Calculated properties

HfPdGe [P6<sub>3</sub>mc] / r2SCAN / cell volume per atom: 17.4 Å³ per atom
CoSeCl [C2/m] / r2SCAN+rVV10 / calculated bandgap energy: 1.10 eV
CdI2-type titanium dichloride / a test of r2SCAN+U+rVV10's magnetic order (no splitting calculated) / HSE06 mean altermagnetic band splitting: 0.000 eV
lithium perrhenate [Cmc2<sub>1</sub>] / r2SCAN+U / cell volume per atom: 19.7 Å³ per atom [lab value: LiReO4 (P-1): volume = 14.47 Å³/atom (diffraction)]